Computed values

We ran DFT (r2SCAN) on NbTiBaKO<sub>6</sub> (F-43m) and found that its cell volume per atom is 12.8 Å^3/atom.
We ran DFT-PBE on BeZnO2 (Pmn21) (-2% biaxial strain in the (001) plane) and found that its a-axis length is 2.878 Å, its b lattice parameter is 5.294 Å, its unit-cell parameter c is 4.803 Å, its mass per unit volume is 4.828 g/cc, its average nearest-neighbor distance ⟨d<sub>NN</sub>⟩ is 1.719 Å and its shortest Be–neighbor distance in the first coordination shell is 1.600 Å.
When AlIn<sub>2</sub>P<sub>2</sub>As (Imm2) is calculated with PET-OMAD-S (machine-learned potential), the cell volume per atom is 24.5 Å^3/atom.
We ran DFT (r2SCAN) on Cu<sub>3</sub>NbTi<sub>2</sub> (P3m1) (pressurized to 15 GPa) and found that its cell volume per atom is 13.4 Å^3/atom.
We ran PW91 on TaTiGe<sub>2</sub> (Cmmm) and found that its mean density of states in a window of roughly ±0.2 eV centred on E<sub>F</sub> is 0.507 states/eV per atom and its Fermi velocity averaged over the Fermi surface is 4.442 10⁵ m/s.
When Al<sub>2</sub>LaGe<sub>2</sub> (P-3m1) is calculated with PBE+SOC, the mean density of states in a window of roughly ±0.2 eV centred on E<sub>F</sub> is 0.370 states/eV per atom.
We ran DFT (r2SCAN) on VZnCdO<sub>4</sub> (P4<sub>3</sub>22) and found that its largest single-site spin moment (m<sub>max</sub>) is 1.000 μ_B.
We ran DFT-PBE on cubic perovskite potassium trifluorozincate and found that its average electron effective mass is 0.43 m0.
We ran PET-OMat-S (machine-learned potential) on EuTe (Fm-3m) (+2% uniaxial strain along [111]) and found that its cell volume per atom is 35.5 Å^3/atom. Experiment gives unstrained EuTe (Fm-3m) a volume of 35.68 Å³/atom (diffraction).
When AuPSn<sub>2</sub>O<sub>6</sub> (Pmm2) is calculated with DFT-PBE, the mass per unit volume is 6.930 g/cc, the average nearest-neighbor distance ⟨d<sub>NN</sub>⟩ is 1.984 Å, the a-axis length is 3.991 Å, the b lattice parameter is 8.323 Å, the unit-cell parameter c is 4.050 Å and the mean distance d<sub>avg</sub> of the 4 nearest atoms from the P site is 1.871 Å.
We ran PET-OMat-S+D3(BJ) (machine-learned potential) on Al<sub>3</sub>ScN<sub>4</sub> (Cm) and found that its cell volume per atom is 11.3 Å^3/atom.
We ran DFT (r2SCAN) on NbTa<sub>2</sub>N<sub>3</sub> (Imm2) and found that its distance from Ta to its farthest first-shell neighbor is 2.169 Å.
We ran PET-OMat-S (machine-learned potential) on Cd<sub>4</sub>S<sub>3</sub>Se (Amm2) (-1.5% [010] uniaxial strain) and found that its cell volume per atom is 26.9 Å^3/atom.
We ran AM05 on FeSi-type RuSi (P213) and found that its Voigt–Reuss–Hill shear modulus is 118.4 GPa, its isotropic Young's modulus in the Voigt–Reuss–Hill (VRH) scheme is 304.6 GPa, its c<sub>11</sub> is 356.4 GPa, its c<sub>12</sub> is 179.0 GPa and its c<sub>44</sub> is 143.6 GPa.
We ran DFT-PBE on Cd<sub>2</sub>STe (R3m) (remark: doubtful) and found that its c<sub>44</sub> is 11.80 GPa, its Voigt-Reuss-Hill Poisson ratio ν<sub>VRH</sub> is 0.348, its longitudinal wave speed c<sub>L</sub> in a polycrystal is 3.415 km s⁻¹, its isotropic aggregate V<sub>S</sub> is 1.649 km s⁻¹ and its elastic Debye temperature θ<sub>D</sub> is 174.8 K.
We ran DFT (LDA) on Al<sub>4</sub>Ba (I4/mmm) and found that its mean density of states in a window of roughly ±0.2 eV centred on E<sub>F</sub> is 0.288 states/eV per atom.
When NbY<sub>3</sub>O<sub>7</sub> (Cmmm) is calculated with DFT (r2SCAN), the distance from Nb to its farthest first-shell neighbor is 1.993 Å.
When GaIn<sub>2</sub>AsSb<sub>2</sub> (Imm2) is calculated with DFT (r2SCAN), the lowest zone-center optical phonon frequency (negative if imaginary) is 42.90 cm-1.
When Al<sub>2</sub>RuCo (Fm-3m) is calculated with DFT (r2SCAN), the Fermi velocity averaged over the Fermi surface is 6.313 10⁵ m/s, the Voigt–Reuss–Hill shear modulus is 128.3 GPa, the isotropic Young's modulus in the Voigt–Reuss–Hill (VRH) scheme is 319.4 GPa, the c<sub>11</sub> is 364.0 GPa, the c<sub>12</sub> is 130.4 GPa and the c<sub>44</sub> is 136.6 GPa.
When Mg5Co9P7 (P-6) is calculated with DFT-PBEsol, the cell volume per atom is 12.2 Å^3/atom.
We ran SevenNet-l3i5 (machine-learned potential) on NbHfCN (P4/mmm) and found that its c<sub>44</sub> is 106.3 GPa, its Voigt-Reuss-Hill Poisson ratio ν<sub>VRH</sub> is 0.295, its longitudinal wave speed c<sub>L</sub> in a polycrystal is 6.619 km s⁻¹, its isotropic aggregate V<sub>S</sub> is 3.570 km s⁻¹ and its elastic Debye temperature θ<sub>D</sub> is 524.4 K.
When a sheet of GeSb2SeTe3 (-1.5% biaxial strain in its plane) is calculated with DFT (r2SCAN), the computed energy band gap is 0.61 eV.
When Co<sub>2</sub>CS (Pmn2<sub>1</sub>) ((010) in-plane biaxial strain of -1%) is calculated with DFT-PBE (remark: doubtful), the unit-cell parameter c is 5.164 Å.
We ran GFN1-xTB (tight binding) on 2H-aluminium phosphide and found that its cell volume per atom is 21.5 Å^3/atom.
We ran DFT-PBE on ScYLa<sub>2</sub>O<sub>6</sub> (Pm) and found that its average electron effective mass is 0.66 m0.
We ran DFT (r2SCAN) on RuGe<sub>2</sub> (Cmce) and found that its cell volume per atom is 16.2 Å^3/atom.
When rutile titania (+5.4% [110]/[001] shear strain) is calculated with hybrid DFT (HSE06), the computed smallest valence-to-conduction band gap at the same k-point is 3.273 eV. In experiments on unstrained TiO2 (rutile, P42/mnm), the smallest direct gap is 3.2 eV.
We ran PBE+D3(BJ) on trigonal antimony triiodide ((0001) in-plane biaxial strain of +0.5%) and found that its total (electronic + ionic) dielectric constant is 16.4. Experiment gives unstrained SbI3 (R-3) a static permittivity of 9.1 (at 375 MHz).
When LiAu (P6<sub>3</sub>/mmc) is calculated with DFT-PBE, the mass per unit volume is 8.916 g/cc, the average nearest-neighbor distance ⟨d<sub>NN</sub>⟩ is 2.688 Å, the a-axis length is 4.020 Å, the unit-cell parameter c is 5.426 Å and the mean distance d<sub>avg</sub> of the 6 nearest atoms from the Li site is 2.688 Å.
We ran revTPSS on Hg<sub>2</sub>SeTe (Pmmm) and found that its computed energy band gap is 0.00 eV.
We ran SevenNet-0 (machine-learned potential) on GeNbO<sub>3</sub> (Amm2) and found that its formation energy from the elements is -1.80 eV per atom.
When TaScBa<sub>2</sub>O<sub>6</sub> (P4/mmm) is calculated with SevenNet-l3i5 (machine-learned potential), the Voigt–Reuss–Hill shear modulus is 87.93 GPa, the isotropic Young's modulus in the Voigt–Reuss–Hill (VRH) scheme is 218.3 GPa, the c<sub>11</sub> is 289.0 GPa, the c<sub>12</sub> is 86.76 GPa, the c<sub>13</sub> is 76.71 GPa and the c<sub>33</sub> is 220.1 GPa.